revPBE gives Co2B in I4/mcm, no. 140 a magnetic moment of 0.70 Bohr magnetons per atom. In experiments on it, the net moment is 0.54 μB/atom (at a low temperature, by magnetometry, on a single crystal).
r²SCAN gives the (001) facet of orthorhombic CrB (5.8 Å thick layer) a magnetic moment of 0.38 Bohr magnetons per atom.
HSE predicts that HfVS4 in Pc, no. 7 has a magnetic moment of 0.17 Bohr magnetons per atom.
LDA predicts that VSnSe4 in P2/m, no. 10 has a magnetic moment of 0.13 Bohr magnetons per atom.
GGA-PBE gives the (110) facet of Mn2NiAu in P4/mmm, no. 123 (4.2 Å thick layer) a magnetic moment of 2.26 Bohr magnetons per atom.
r²SCAN gives kappa-Fe3AlC in Pm-3m a magnetic moment of 1.18 Bohr magnetons per atom.
GGA-PBEsol predicts that the (0001) facet of hcp Ni (6.1 Å thick layer) (remark: doubtful) has a magnetic moment of 0.67 Bohr magnetons per atom.
r²SCAN predicts that the (110) facet of CoPtNi in I4mm, no. 107 (3.7 Å thick layer) has a magnetic moment of 1.10 Bohr magnetons per atom.
GGA-PBEsol gives CoNi in Fd-3m, no. 227 a magnetic moment of 1.13 Bohr magnetons per atom. In the lab, Co0.5Ni0.5 (alloy, fcc, Fm-3m) shows a saturation moment per atom of 1.173 μB (298 K).
LDA gives NiAs-type CrTe in P63/mmc, no. 194 a magnetic moment of 1.93 Bohr magnetons per atom. As measured, CrTe (P63/mmc) has a saturation moment per atom of 1.2 μB (extrapolated to 0 K).
AM05 gives Mn3Ge in Pm-3m, no. 221 a magnetic moment of 1.25 Bohr magnetons per atom. In experiments on Mn3Ge (D0_22, I4/mmm), the saturation moment per atom is 0.23 μB (298 K, composition Mn3.4Ge).
LDA gives the (001) surface of MnS in Fm-3m (12.4 Å film) (remark: not the ground state) a magnetic moment of 1.89 Bohr magnetons per atom.
GGA-PBE gives the (100) facet of Co6Pd in C2/m, no. 12 (12.6 Å thick layer) a magnetic moment of 1.57 Bohr magnetons per atom.
GGA-PBE gives the (010) surface of TiRuO4 in Cmmm (6.7 Å film) a magnetic moment of 0.30 Bohr magnetons per atom.
LDA gives the (100) facet of ZrCoNiSi2 in I-4m2, no. 119 (5.6 Å thick layer) a magnetic moment of 0.02 Bohr magnetons per atom.
GGA-PBEsol predicts that a slab cut parallel to the (001) plane of NiFe (~8 Å thick ({311} of the parent cubic lattice), outermost Fe replaced by Ru) has a magnetic moment of 1.10 Bohr magnetons per atom.
GGA-PBEsol gives the (10-11) facet of FePt2Ni2 in R-3m, no. 166 (4.6 Å thick layer) a magnetic moment of 0.89 Bohr magnetons per atom.
r²SCAN predicts that Co2NiPt2CuAl6 in Pmm2, no. 25 has a magnetic moment of 0.15 Bohr magnetons per atom.
PBEsol+U predicts that GdNi5 in P6/mmm, no. 191 has a magnetic moment of 0.94 Bohr magnetons per atom. Experimentally, it has a saturation moment per atom of 1.087 μB (polycrystal, 2 K, SQUID magnetometry up to 7 T).
rev-vdW-DF2 predicts that CoC2N2S2 in C2/m, no. 12 has a magnetic moment of 0.14 Bohr magnetons per atom.
LDA (VWN)+U predicts that CoCl2 in P-3m1 has a magnetic moment of 1.00 Bohr magnetons per atom.
PW91 gives the (100) facet of rutile VO2 (9.1 Å thick layer) a magnetic moment of 0.33 Bohr magnetons per atom.
WC predicts that the (110) facet of Fe5Co4Ni in P4/mmm, no. 123 (5.9 Å thick layer) has a magnetic moment of 2.19 Bohr magnetons per atom.
GGA-PBEsol predicts that Fe2PtNi9 in P4/mmm, no. 123 has a magnetic moment of 0.98 Bohr magnetons per atom.
GGA-PBEsol gives Ti2AgZn in P4/mmm, no. 123 a magnetic moment of 0.18 Bohr magnetons per atom.
PBE+U gives Ca2Mn3O8 in C2/m (remark: not the ground state) a magnetic moment of 0.69 Bohr magnetons per atom.
r²SCAN+D3(BJ) gives the (0001) facet of MgCuO3 in R-3, no. 148 (18.2 Å thick layer) a magnetic moment of 0.20 Bohr magnetons per atom.
GGA-PBEsol gives the (0001) facet of TaCo3 in R-3m, no. 166 (4.1 Å thick layer) a magnetic moment of 0.68 Bohr magnetons per atom.
GGA-PBE predicts that a slab cut parallel to the (001) plane of MnSe (thickness: approx. 8 Å) (remark: not the ground state) has a magnetic moment of 2.35 Bohr magnetons per atom.
r²SCAN gives the (110) facet of VNbO4 in I41md, no. 109 (7.0 Å thick layer) a magnetic moment of 0.33 Bohr magnetons per atom.
GGA-PBEsol predicts that the (10-11) surface of Fe2Ni in P-3m1 (9.9 Å film) has a magnetic moment of 1.98 Bohr magnetons per atom.
GGA-PBEsol gives Fe4SbAs in P4mm, no. 99 a magnetic moment of 1.16 Bohr magnetons per atom.